AsCu3Te4 (I-42m), +1% axial strain in the [100] direction | HISS | calculated bandgap energy: 0.00 eV
Si4TaTi (C2/m) | HSE06 | calculated bandgap energy: 0.00 eV
P2S (P21/m) | r²SCAN+D3(BJ) | calculated bandgap energy: 0.55 eV
InGa2Al3N6 (P3m1) | DD-RSH-CAM | calculated bandgap energy: 3.06 eV
LuOI (P4/nmm), on the lattice of LaOI | DD-r²SCANH | calculated bandgap energy: 4.88 eV
AlC2Hf4Sn (P-6m2) | HSE06 | calculated bandgap energy: 0.00 eV
SrI2 (R-3m) | optB88-vdW | calculated bandgap energy: 3.93 eV
HfMoTaW (Pm), at the lattice parameters of TiTaWMo | HSE06 | calculated bandgap energy: 0.00 eV
ordered In0.4Ga0.6Sb (I-4m2) | HSE06 | calculated bandgap energy: 0.42 eV; vs lab value: In0.4Ga0.6Sb (alloy, F-43m): band gap 0.4 eV (polycrystal, 300 K, electrical and optical)
InP2Rb3 (Ibam) | sX-LDA | calculated bandgap energy: 0.71 eV
YScCu2Ga2 (P-3m1), at 6 GPa | LDA | calculated bandgap energy: 0.00 eV
Cd4HgS4Te (Imm2), biaxial ε∥ = -1%, (001) plane | PBEsol | calculated bandgap energy: 0.16 eV
IrNiW2 (Pmm2), under uniaxial strain of +3% in the [100] direction, other dimensions fixed | HSE12s | calculated bandgap energy: 0.00 eV
Ag2NaInI4 (P2/m), on the lattice of K2NaInI4 | TPSSh | calculated bandgap energy: 2.59 eV
alpha-SSn (Pnma), at a pressure of 1.5 GPa | r²SCAN50 | calculated bandgap energy: 2.87 eV; vs lab value: SSn (Pnma) at ambient pressure: band gap 1.1 eV
BeCdTe4Zn2 (R3m) | MGGAC | calculated bandgap energy: 2.46 eV
Au2GaZr (I4/mmm) | OFR2 | calculated bandgap energy: 0.00 eV
MoN2Zr (P312), at the lattice parameters of TiMoN2 | r2SCAN | calculated bandgap energy: 0.00 eV
BaO (P63/mmc), at a pressure of 4 GPa | M08-HX | calculated bandgap energy: 4.95 eV; vs lab value: BaO (Fm-3m) at ambient pressure: band gap 3.95 eV
Co3HfIn3Zn3Zr2 (Imm2) | HSEsol | calculated bandgap energy: 0.17 eV
LaMgY (Cmcm) | HSE03+SOC | calculated bandgap energy: 0.00 eV
Ba6S5Te (C2/m), [001], [010] shear strain component = +2.25% | HSE06 | calculated bandgap energy: 2.80 eV
HfOSe (P4/nmm), on the lattice of HfOS | MGGAC | calculated bandgap energy: 1.24 eV
N (P63/mmc) | HSE06+D3 | calculated bandgap energy: 9.24 eV; vs lab value: N2 (Pa-3): optical gap 8.5 eV (film, 6 K, VUV absorption)
half-Heusler TiPtGe (F-43m) | DD-r²SCANH | calculated bandgap energy: 1.38 eV
CsIr3Rb2S6 (Cm) | DD-r²SCANH | calculated bandgap energy: 2.44 eV
AuGaSeS (C2) | TASK | calculated bandgap energy: 2.32 eV
YAgSi (P63mc) | HSEsol | calculated bandgap energy: 0.00 eV
At2Cl2Cs2Pb (I4/mmm), -2% axial strain in the [110] direction | HSE06 | calculated bandgap energy: 3.04 eV
WO3 (Pm-3m), +4.5% shear strain between [001] and [110] | WC | calculated bandgap energy: 0.59 eV; vs lab value: WO3 (P21/c): band gap 2.8 eV (n-type)
CaFNSr (R3m) | MS0 | calculated bandgap energy: 1.93 eV
BaZnGa3 (I-4m2) | WC | calculated bandgap energy: 0.00 eV